PET-OMat-S (machine-learned potential) gives monoclinic ordered CsLiCdTe1.5Se0.5 (C2) an atomic volume of 34 Å³/atom.
PET-OMAD-S (machine-learned potential) gives NbMo2Cu (Ama2) an atomic volume of 15 Å³/atom.
HSE gives orthorhombic YSn (Cmcm) an atomic volume of 27 Å³/atom.
rev-vdW-DF2 predicts that MgTe (P4/nmm) has an atomic volume of 31 Å³/atom. In the lab, MgTe (P63mc) shows a volume of 32.42 Å³/atom (diffraction).
rVV10 gives rhombohedral MgI2 (R-3m) an atomic volume of 35 Å³/atom. Experimentally, MgI2 (P-3m1) has a volume of 34.18 Å³/atom (150 K, diffraction).
HSE predicts that orthorhombic Nb3Ru2Mo (Amm2) has an atomic volume of 16 Å³/atom.
BEEF-vdW gives Rh4S3OCl4 (P3m1) (remark: doubtful: it relaxed to a cell whose proportions differ from the given one's by over 8%) an atomic volume of 20 Å³/atom.
DFT-LDA predicts that Fe2Pd (Cmmm) has an atomic volume of 12 Å³/atom.
r2SCAN+rVV10 predicts that rock-salt TiC (Fm-3m) (-0.75% uniaxial strain along [001]) has an atomic volume of 10 Å³/atom. When unstrained TiC (Fm-3m) is measured, the volume is 10.13 Å³/atom (diffraction).
OFR2 predicts that rhombohedral CuAuV2O6 (R3) (remark: doubtful: it relaxed to a cell whose proportions differ from the given one's by over 8%) has an atomic volume of 11 Å³/atom.
GGA-PBEsol gives hexagonal LaCo3Cu2 (P6/mmm) an atomic volume of 14 Å³/atom.
r²SCAN gives cubic Rh2CuSi (Fm-3m) an atomic volume of 12 Å³/atom.
r²SCAN predicts that ZrGeO4 (I41/a) (-0.75% biaxial strain in the (001) plane) has an atomic volume of 10 Å³/atom. Measurements on unstrained ZrGeO4 (I41/a) find a volume of 10.41 Å³/atom (diffraction).
MS-PBEl predicts that cubic ordered MgZn0.25Cd0.75Al (P-43m) has an atomic volume of 22 Å³/atom.
MACE-MPA-0 (machine-learned potential) gives tetragonal YOF (P4/nmm) an atomic volume of 12 Å³/atom. As measured, YOF (R-3m) has a volume of 13.10 Å³/atom (diffraction).
SevenNet-0 (machine-learned potential) gives monoclinic Co2B (C2/m) an atomic volume of 9 Å³/atom. Experiment gives Co2B (I4/mcm) a volume of 8.85 Å³/atom (diffraction).
MACE-MPA-0 (machine-learned potential) gives trigonal LaZrCo2Sn2 (P-3m1) an atomic volume of 21 Å³/atom.
SevenNet-0 (machine-learned potential) gives tetragonal Si5C (I-4m2) an atomic volume of 16 Å³/atom.
DFT-LDA predicts that alpha-PtO2 (P63mc) ((0001) plane strained biaxially by -2%) has an atomic volume of 11 Å³/atom.
GGA-PBEsol gives monoclinic Ti2CrMn2Fe (C2/m) an atomic volume of 12 Å³/atom.
GGA-PBEsol gives rock-salt NaBr (Fm-3m) (-2% uniaxial strain along [110]) an atomic volume of 26 Å³/atom. In experiments on unstrained NaBr (Fm-3m), the volume is 26.64 Å³/atom (diffraction).
r²SCAN predicts that tetragonal NaGaSe2 (I4/mcm) has an atomic volume of 23 Å³/atom.
r²SCAN predicts that trigonal MgHg5Se4Te2 (P31m) has an atomic volume of 31 Å³/atom.
MACE-MPA-0 (machine-learned potential) predicts that rhombohedral Na3Ag3Sb2 (R-3m) (ε_[0001] = +1%, uniaxial) has an atomic volume of 27 Å³/atom.
GGA-PBEsol predicts that tetragonal PtS has an atomic volume of 18 Å³/atom. Measurements on it find a volume of 18.36 Å³/atom (diffraction).
SCAN+rVV10 gives KHClI (Pm) (at 4 GPa) an atomic volume of 25 Å³/atom.
revTPSS gives Cs2SrH4 (I4/mmm) an atomic volume of 26 Å³/atom.
SCAN predicts that CsCl-type RuSi (Pm-3m) has an atomic volume of 12 Å³/atom.
r2SCAN+D3(BJ) predicts that trigonal K2ThBr6 (P-31m) (ε_[11-20] = -1%, uniaxial) has an atomic volume of 40 Å³/atom.
MACE-MPA-0 (machine-learned potential) gives Ca3AgIn2 (P4/mmm) an atomic volume of 28 Å³/atom.
MACE-MPA-0 (machine-learned potential) predicts that tetragonal ordered InP0.4As0.6 (I-4m2) has an atomic volume of 28 Å³/atom.
GGA-PBEsol gives tetragonal TiTa2Nb3 (P4/mmm) an atomic volume of 17 Å³/atom.